Calculated properties

compound  symmetry  case  measured  method  remark  result
Na2LiTlI4  Cmmm  -  -  r2SCAN+D3(BJ)  -  highest zone-center phonon frequency of the computed cell 198.7 cm-1
VWAl  Cmcm  -  -  HSE06 hybrid DFT  -  minimum optical phonon frequency ω_min at the Γ point (imaginary modes negative) 81.67 cm-1
La2GeMoO8  I-4  +1.6% equibiaxial strain in (001)  -  r2SCAN meta-GGA  -  total (electronic + ionic) dielectric constant 17
ordered AlP0.25As0.25Sb0.5  Pmm2  -  -  PET-OMat-S (machine-learned potential)  -  G_Hill 33.19 GPa; aggregate Young's modulus Y (VRH) 84.00 GPa; Poisson's ratio (Hill) 0.266; calculated Vickers hardness (empirical relation) 5.011 GPa; v_L (polycrystal) 5.331 km s⁻¹; transverse wave speed c_T in a polycrystalline solid 3.012 km s⁻¹
Ta2NbMo3  P4/mmm  -  -  DFT (PBEsol)  -  bulk modulus B 243 GPa
BaMgTe2  R-3m  -  -  r2SCAN meta-GGA  -  volume per atom 34 Å3/atom
Ag2SrGeCl6  R3  -  -  HSE06 hybrid DFT  -  calculated direct band gap 4.479 eV
Sc2CS  R3m  -1% equibiaxial strain in (0001)  -  vdW-DF  -  calculated direct band gap 0.658 eV
HfSe3  P21/m  +0.75% uniaxial strain along [010]  unstrained HfSe3 (ZrSe3 type, P21/m): optical gap 1.02 eV (diffuse reflectance spectroscopy)  HISS  -  calculated E_gap 1.3 eV
In4NAs3  Amm2  -0.75% equibiaxial strain in (001)  -  MACE-MPA-0 (machine-learned potential)  -  energy difference ΔE with respect to the unstrained lattice 0.522 meV/atom; average in-plane normal stress (+ tensile, − compressive) -0.437 GPa
GaP  P63/mmc  -  GaP (zincblende, F-43m): formation enthalpy -102.5 kJ/mol (300 K)  r2SCAN meta-GGA  -  formation energy per atom 0.0 eV/atom
NaCuC2  P4/mmm  -  -  MACE-MPA-0 (machine-learned potential)  -  bulk modulus B 42 GPa
NiCuSn2  P-3m1  -  -  HSE06 hybrid DFT  -  calculated E_gap 0.0 eV
wurtzite ZnTe  P63mc  -  -  DFT (PBEsol)  -  minimum optical phonon frequency ω_min at the Γ point (imaginary modes negative) 39.58 cm-1
InBN2  P-4m2  +0.75% equibiaxial strain in (110)  -  HSE06 hybrid DFT  -  calculated direct band gap 1.888 eV
Mo2N  R-3m  -  -  r2SCAN meta-GGA  -  in-plane ρλ product 9.572 10⁻¹⁶ Ω m²; ρ × λ parallel to the c axis 13.48 10⁻¹⁶ Ω m²
In2Si2O7  P21/c  -  -  HSE06 hybrid DFT  -  calculated E_gap 4.7 eV
Fe4AlGaB4  C2/m  -  -  DFT (PBEsol)  doubtful: it relaxed to a cell whose proportions differ from the given one's by over 8%  bulk modulus B 220 GPa
Ruddlesden-Popper Ba2SnO4  I4/mmm  -  -  PBEsol0  without LO-TO splitting  highest-frequency Γ mode without LO–TO splitting 639 cm-1
Ru2AgNi  P4mm  -  -  MS1  -  volume per atom 14 Å3/atom
LaOs2Al2B  P4/mmm  -  -  r2SCAN meta-GGA  -  ρ × λ parallel to the c axis 26.73 10⁻¹⁶ Ω m²
EuB2  I4/mmm  -  -  HSE06 hybrid DFT  not the ground state  elastic modulus C44 -63.90 GPa; maximum local spin moment 6.285 Bohr magnetons
Hf2ZrPt3Ni3Zn3  Imm2  -  -  DFT (PBEsol)  -  bulk modulus B 182 GPa
Mn5Fe3N2  I4/mmm  -  -  HSE06 hybrid DFT  -  formation energy per atom -0.1 eV/atom
HfV2Al3In  Fmm2  -  -  PET-OMat-S (machine-learned potential)  -  transverse wave speed c_T in a polycrystalline solid 3.246 km s⁻¹; Debye temperature Θ_D from the average sound velocity 419.3 K
In5Ga2P3As4  R3m  same cell size and shape as In5Ga2P3Sb4  -  HSE06 hybrid DFT  -  calculated E_gap 0.0 eV
SnO2  I-4  -  SnO2 (P42/mnm): volume 11.92 Å³/atom (diffraction)  HSE06 hybrid DFT  -  volume per atom 25 Å3/atom
WMoVCrC2  P4mm  same cell size and shape as NbMoVCrC2  -  MACE-MPA-0 (machine-learned potential)  -  minimum optical phonon frequency ω_min at the Γ point (imaginary modes negative) 88.00 cm-1
Fe5S4  I4/m  -  -  DFT (PBEsol)  -  magnetic moment 0.5 Bohr magnetons per atom
SrH2GeO2BrCl  Cm  -  -  DD-r2SCANH  -  calculated direct band gap 5.094 eV
C2HgN2  I-42d  pressure: 1 GPa  C2HgN2 (I-42d) at ambient pressure: volume 20.64 Å³/atom (diffraction)  optPBE-vdW  -  volume per atom 20 Å3/atom
In3Ga3As4P2  P3m1  -  -  PET-MAD-S 1.6 (machine-learned potential)  without LO-TO splitting  highest-frequency Γ mode without LO–TO splitting 351 cm-1